At the r²SCAN level, Hf₃Si₂ in P4/mbm, #127 (-0.5% (001) biaxial strain) (remark: without LO-TO splitting) shows a highest zone-center phonon of 426 cm-1.
At the r²SCAN level, CaReF6 in R-3m (on the lattice of SrReF6) (remark: without LO-TO splitting) shows a highest zone-center phonon of 607 cm-1.
At the r²SCAN level, Mg6SO3Se2 in P1 (remark: without LO-TO splitting) shows a highest zone-center phonon of 550 cm-1.
According to GGA-PBEsol, KBa2SbO in P4/mmm (remark: without LO-TO splitting) has a highest zone-center phonon of 284 cm-1.
According to PET-OMAD-S (machine-learned potential), TiHfWC₃ in Imm2, #44 (remark: without LO-TO splitting) has a highest zone-center phonon of 683 cm-1.
According to HISS, YGe₃ in Cmcm, #63 (remark: without LO-TO splitting) has a highest zone-center phonon of 265 cm-1.
According to GGA-PBEsol, NbAu₂ in P6/mmm, #191 (pressure: 8 GPa) (remark: without LO-TO splitting) has a highest zone-center phonon of 191 cm-1.
According to PET-MAD-S 1.6 (machine-learned potential), Ba3Sc2O6 in I4/mmm (remark: without LO-TO splitting) has a highest zone-center phonon of 630 cm-1.
According to HSE, ScNi₅ in F4̄3m, #216 (remark: without LO-TO splitting) has a highest zone-center phonon of 398 cm-1.
At the GGA-PBEsol level, SnSi₅C₆ in P31m, #157 (remark: without LO-TO splitting) shows a highest zone-center phonon of 861 cm-1.
At the r²SCAN level, Sc₂S₂Te in Immm, #71 (remark: without LO-TO splitting) shows a highest zone-center phonon of 330 cm-1.
According to GGA-PBEsol, K₆OPo₂ in P3̄m1, #164 (remark: without LO-TO splitting) has a highest zone-center phonon of 279 cm-1.
According to GGA-PBEsol, CdZn2Se3 in Imm2 (remark: without LO-TO splitting) has a highest zone-center phonon of 219 cm-1.
According to BEEF-vdW, SrCO3 in R3m (remark: without LO-TO splitting) has a highest zone-center phonon of 1391 cm-1. Experimentally, SrCO3 (Pnma) has a highest zone-centre phonon of 1546 cm⁻¹ (298 K, Raman spectroscopy).
According to r²SCAN, GaAl₂Sb₃ in C222₁, #20 (remark: without LO-TO splitting) has a highest zone-center phonon of 335 cm-1.
According to GGA-PBEsol, TiRu₅Si₄ in P4/mmm, #123 (remark: without LO-TO splitting) has a highest zone-center phonon of 464 cm-1.